Computed values

Compound & Symmetry & Functional & Result & experiment \\
\hline
ClEuHO & P63mc, no. 186 & PBE & mass per unit volume 4.57 g/cm³; decomposition energy (negative if stable) 17 meV/atom; E_coh 4.26 eV/atom & - \\
beta-CrHgO4 & - & r²SCAN & clamped-ion permittivity ε_∞ computed with the r2SCAN functional 4.66 & - \\
CsP2O4N & Cm & r²SCAN & bulk elastic modulus 39 GPa & - \\
AlMg2ScTe5 & P3m1, no. 156 & r2SCAN+rVV10 & ΔE_f -0.93 eV/atom & - \\
LiMnPdGe & F-43m & PBE & magnetic moment 1.00 μB per atom & - \\
KSrAs & P4/nmm & r2SCAN+rVV10 & ΔE_f -0.95 eV/atom & - \\
CaCoO2 & Fd-3m & r²SCAN & magnetic moment 0.75 μB per atom & - \\
NSU & P4/nmm, no. 129 & r²SCAN & ΔE_f -1.73 eV/atom & - \\
KAgCl4 & I4/mcm & PBE & mean atomic volume 31.1 Å3/atom & - \\
Lu2MgS4 & Fd-3m & r²SCAN & ΔE_hydrolysis (to H2S) -0.61 eV per H₂O & - \\
Ba2Fe2O5 & C2/c, no. 15 & r2SCAN+rVV10 & maximum magnetic moment on an individual atom 3.54 μB; net magnetization 0.00 T; E(lowest non-FM order) − E(FM) -365 meV per magnetic atom & BaFeO2.5 (monoclinic vacancy-ordered perovskite, P21/c): ordered moment 4.2 μB (for Fe, 300 K, neutron powder diffraction) \\
CoCs2O3 & C2/m, no. 12 & r²SCAN & mass per unit volume 4.72 g/cm³; decomposition energy (negative if stable) 33 meV/atom; E_coh 3.87 eV/atom & - \\